We ran HSE06+D3 on GaSb-I and found that its calculated least direct gap is 1.11 eV, its calculated band gap with spin-orbit coupling is 0.86 eV, its density is 5.75 g/cm³ and its energy above competing phases is -186 meV/atom. When GaSb (F-43m) is measured, the band gap is 0.7 eV (ZnS type, 298 K), the band gap is 0.8 eV (80 K, optical absorption edge) and the density is 5.61 g/cm³ (300 K).
When the (031) facet of Au1 Ca1 Rh1 [#74] is calculated with r2SCAN, the surface energy is 1.15 J/m².
We ran the study of a defect (r2SCAN, against HSE06's band edges) on substitutional Cu on the Al site in Al17 N3 O21 [#1] and found that its defect's formation energy in mid-gap, under the growth that favours it is 3.87 eV.
We ran HSE06 on InAsO3 [Pnma] and found that its calculated least direct gap is 3.52 eV.
We ran a hydrogen-like model (on r2SCAN+rVV10's band mass) on an interstitial Zn atom in zinc-blende InAs [#216] (remark: a hydrogen-like estimate) and found that its defect's donor level, below the conduction-band bottom is 0.00 eV and its defect's deepest level, from the nearer band edge is 0.01 eV.
We ran r2SCAN on C1 Co3 [#62] and found that its formation energy is 0.23 eV per atom. In experiments on it, the formation enthalpy is 4 kcal/mol (298 K).
When C1 Mn7 Na32 O32 [#1] is calculated with r2SCAN+U (remark: the magnetic order is undecided), the largest atomic moment is 2.39 μB, the magnetisation is 0.26 T and the lead of parallel spins over the best other order is 0.0 meV per magnetic atom.
We ran rev-vdW-DF2 on Cl2 Cr1 I1 [#12] and found that its formation energy is -1.00 eV per atom. In the lab, Cl2 Cr1 I1 (phase not stated) shows a formation enthalpy of -1.08 eV/atom (298 K).
We ran band alignment (HSE06, as a correction to r2SCAN+U+rVV10) on the (010) facet of Bi1 Ga1 O3 [#62] (remark: about 1.0 eV less on a face of like energy) and found that its barrier for electrons from CdTe by HSE06 at the most stable face is 2.34 eV.
When Au2 Cu1 Pd8 [#12] is calculated with r2SCAN (remark: the magnetic order is undecided), the magnetic moment is 0.17 μB per atom.
When Ir1 Ti8 W2 [#12] is calculated with PBEsol, the magnetic moment is 0.00 μB per atom.
When CoSi26C27 [F-43m] is calculated with r2SCAN, the density is 3.30 g/cm³ and the cohesive energy is 6.35 eV/atom.